Calculated properties

Crystal; Symmetry; Case; Theory; Remark; Result; experiment
orthorhombic Fe3Se; Cmcm; -; r2SCAN meta-GGA; without LO-TO splitting; highest phonon wavenumber at q = 0 (without LO–TO splitting) 267 cm^-1; -
tetragonal Sn2MgBeAs4; I-42m; -; HSE06 hybrid DFT; -; E_form -0.31 eV per atom; -
orthorhombic RhAlW2; Pmm2; -; DFT (PBEsol); -; E_form -0.07 eV per atom; -
orthorhombic W2TaHfSi2; Fmm2; -; MS-B86bl; -; cell volume per atom 15.6 Å³ per atom; -
rhombohedral BaSb2O4; R-3m; -; optB88-vdW; -; cell volume per atom 20.5 Å³ per atom; -
cubic Pt6Mg2B; Fm-3m; -; HSE06 hybrid DFT; -; cell volume per atom 14.6 Å³ per atom; -
rhombohedral Au4Pt3Ni; R-3m; -; DFT-LDA; -; "electronic density of states near the Fermi level (within about 0.4 eV) 0.973 states/eV per atom; spin polarisation of the electronic states near the Fermi level -21.39 %; largest on-site spin moment 0.439 μB"; -
Ge3Si7; Imm2; -; DFT (PBEsol); without LO-TO splitting; highest phonon wavenumber at q = 0 (without LO–TO splitting) 492 cm^-1; Ge3Si7 (alloy, Fd-3m): highest zone-centre phonon 499 cm⁻¹ (film, Raman)
Ta2Co; I4/mcm; -3% biaxial strain in the (001) plane, other dimensions held; DFT-LDA; -; electronic density of states near the Fermi level (within about 0.2 eV) 0.764 states/eV per atom; -
tetragonal copper cadmium germanium sulfide; I-4; on the lattice of Cu2ZnGeS4; r2SCAN meta-GGA; without LO-TO splitting; highest phonon wavenumber at q = 0 (without LO–TO splitting) 390 cm^-1; unstrained Cu2CdGeS4 (Pmn21): highest zone-centre phonon 388 cm⁻¹ (powder, 295 K, micro-Raman)
tetragonal MoFr2OI5; I4mm; -; DFT (PBEsol); not the ground state; cell volume per atom 40.9 Å³ per atom; -
V2Cu; Fmmm; -; HSE06 hybrid DFT; -; "electronic density of states near the Fermi level (within about 0.2 eV) 0.549 states/eV per atom; Fermi-surface average of vF 4.435 10⁵ m/s"; -
tetragonal Al4CuAg3; P4/mmm; -; r2SCAN meta-GGA; -; electronic density of states near the Fermi level (within about 0.2 eV) 0.333 states/eV per atom; -
cubic SnOs; P213; -; SOGGA11-X; doubtful; theoretical E_gap 2.14 eV; -
orthorhombic AuNaS; Cmcm; -; DFT (PBEsol); -; "wavenumber of the lowest-lying optical phonon at the Brillouin zone centre (negative if imaginary) 32.45 cm^-1; average ε∞ 5.644; Tr(κL)/3 at 300 K 1.167 W m⁻¹ K⁻¹; isotropic average of the lattice thermal conductivity tensor at 300 K in the absence of isotopic disorder 1.169 W m⁻¹ K⁻¹; direction-averaged n(0) 2.376"; -
rhombohedral K2H6PbO6; R-3; -; Hartree-Fock; -; theoretical E_gap 11.86 eV; -
tetragonal RhFr2F5; P4/mmm; -; HSE06 hybrid DFT; -; "theoretical lowest direct band-gap energy E_dir 2.631 eV; largest on-site spin moment 0.001 μB"; -
cubic tungsten trioxide; -; +3.6% biaxial strain in the (111) plane, other dimensions held; SevenNet-l3i5 (machine-learned potential); -; wavenumber of the lowest-lying optical phonon at the Brillouin zone centre (negative if imaginary) -262.5 cm^-1; -
tetragonal AlB2P2As; I-4m2; +2% biaxial strain in the (001) plane, other dimensions held; evGW0@r2SCAN; -; theoretical lowest direct band-gap energy E_dir 1.686 eV; -
tetragonal OsLaSi3; I4mm; -2% biaxial strain in the (001) plane; WC; -; electronic density of states near the Fermi level (within about 0.2 eV) 0.374 states/eV per atom; -
tetragonal BiAgOSe; P4/nmm; -1.5% biaxial strain in the (110) plane; MN12-SX; -; theoretical lowest direct band-gap energy E_dir 1.391 eV; -
wurtzite GaSb; P63mc; -; PET-OMAD-S (machine-learned potential); -; cell volume per atom 28.5 Å³ per atom; -
orthorhombic Sn2Sr; Pnma; -; HSE06 hybrid DFT; -; E_form -0.50 eV per atom; -
cubic Laves phase Ir2Nd; -; -; rMS-RPBEl; -; E_form -0.62 eV per atom; formation enthalpy -202.8 kJ/mol (powder, direct synthesis calorimetry)